r²SCAN gives ordered Hf0.5Zr0.25Ti0.25N (No. 12) a minimum first-shell distance around Ti of 2.229 Å and a maximum first-shell bond length around titanium of 2.243 Å. GGA-PBEsol gives Hg3SeTe2 (No. 8) (ordered variant in Imm2) a ΔE vs. Cc order of 0.524 meV atom⁻¹. GGA-PBEsol gives RbBrI6 (No. 166) an average volume per atom of 45.9 Å³ per atom. rVV10 predicts that C2H6Br2SSe (No. 14) (pressure: 1.5 GPa) has a lowest optical phonon frequency at Γ (imaginary shown as negative) of 20.74 1/cm. SevenNet-l3i5 (machine-learned potential) gives Cu3Pt2Ni (P3m1) a formation energy from the elements of -0.05 eV per atom. HSE06 gives Y3Sc3C2 (C2/m) (C2/m order with 61% unlike pairs) an electronic density of states near the Fermi level (within about 0.2 eV) of 0.798 states/eV per atom. GGA-PBEsol predicts that Ti2Al7 intermetallic (No. 69) has a compression modulus of 104 GPa. GGA-PBEsol predicts that ordered Hf0.5Ti1.5CN (No. 166) has a compression modulus of 273 GPa. r²SCAN+SOC gives IrCu2Al4 intermetallic (No. 65) (pressure: 4.5 GPa) a calculated band gap of 0.00 eV. rVV10 predicts that C16H8Te3 (No. 19) has an electron effective mass of 3.73 mₑ. Stillinger-Weber (force field) gives HgZn3S4 (P3m1) an average volume per atom of 21.1 Å³ per atom. r²SCAN gives TiRuAl intermetallic (No. 38) (uniaxial strain ∥ [001]: -3%) an average volume per atom of 15.2 Å³ per atom. PET-OMat-S (machine-learned potential) predicts that FeCo3Pt intermetallic (No. 11) (pressure: 12 GPa) has an average volume per atom of 10.9 Å³ per atom. PET-OMat-S (machine-learned potential) gives the scandium uranium cobalt germanide Sc3UCo6Ge2 (No. 156) (+2% (0001) biaxial strain) an energy relative to the unstrained structure of 8.267 meV atom⁻¹ and an average in-plane stress (tensile positive) of 4.529 GPa. PET-OMat-S (machine-learned potential) predicts that TaCu3 intermetallic (No. 187) has an average volume per atom of 13.9 Å³ per atom. HSE06 gives NiAl4 intermetallic (No. 87) (-1.2% (001) biaxial strain) an average volume per atom of 14.2 Å³ per atom. r²SCAN predicts that Gd2S3-type Y2O3 (pressure: 2.5 GPa) has an average volume per atom of 12.6 Å³ per atom. As measured, Y2O3 (Ia-3) at ambient pressure has a volume of 14.89 Å³/atom (diffraction). r²SCAN+D3(BJ) gives AgAuBr4 (C2/m) an average volume per atom of 30.0 Å³ per atom. HSE06 predicts that the magnesium copper oxide MgCu2O3 (No. 65) (remark: doubtful: it includes the strain energy of another functional's geometry) has a formation energy from the elements of -0.98 eV per atom. rVV10 gives C7H9NO2Se (No. 1) an average volume per atom of 9.8 Å³ per atom. r²SCAN+SOC gives Ca2MgCo2 intermetallic (No. 71) an electronic density of states near the Fermi level (within about 0.2 eV) of 0.868 states/eV per atom, a max. atomic spin moment ms of 1.295 μ_B and a largest single-atom μ_orb (magnitude) of 0.076 μ_B. GGA-PBEsol predicts that the cobalt nickel selenide CoNi3Se4 (No. 215) has a lowest optical phonon frequency at Γ (imaginary shown as negative) of 84.04 1/cm. r²SCAN predicts that Cd6LaSc intermetallic (No. 123) (-1.6% (001) biaxial strain) has an average volume per atom of 22.7 Å³ per atom. r²SCAN gives the potassium telluride KTe3 (No. 12) a formation energy from the elements of -0.49 eV per atom. r²SCAN gives the strontium yttrium indium telluride Sr2YInTe4 (No. 10) a shear modulus (VRH average) of 21.90 GPa, a Young's modulus E in the Hill approximation of 54.63 GPa, a Poisson's ratio νH in the Hill approximation of 0.247, a longitudinal sound velocity vl (polycrystalline) of 3.540 km/s, an isotropic aggregate VS of 2.052 km/s and an elastic Debye temperature θD of 206.3 K. GGA-PBEsol predicts that AgSO3 (P21/m) has an elastic Debye temperature θD of 264.0 K. PET-OMat-S (machine-learned potential) gives the chromium iron boride CrFeB4 (No. 191) a formation energy from the elements of -0.21 eV per atom. GGA-PBEsol predicts that the lutetium platinum silicide Lu2Pt5Si2 (No. 123) has a compression modulus of 186 GPa. r²SCAN gives FePt2Ni intermetallic (No. 123) (-1.5% (001) biaxial strain) a strain perpendicular to the (001) plane of 1.721 %. HSE06 predicts that Cs2Mg2KTlTe4 (No. 8) (strained +1.5% in shear between [100] and [010]) has a calculated Eg^dir of 2.546 eV, a direction-averaged hole mass mh (harmonic mean) of 0.742 mₑ, an energy relative to the unstrained structure of 0.343 meV atom⁻¹ and a tangential stress of 0.173 GPa. HSE06 predicts that Hf3Zr2In3 intermetallic (No. 71) has a compression modulus of 106 GPa. HSE06 predicts that the barium fluoride BaF2 (No. 129) (-1.5% uniaxial deformation along [110], cell otherwise fixed) has a calculated band gap of 8.47 eV. Experimentally, unstrained BaF2 (Fm-3m) has a band gap of 10.5 eV.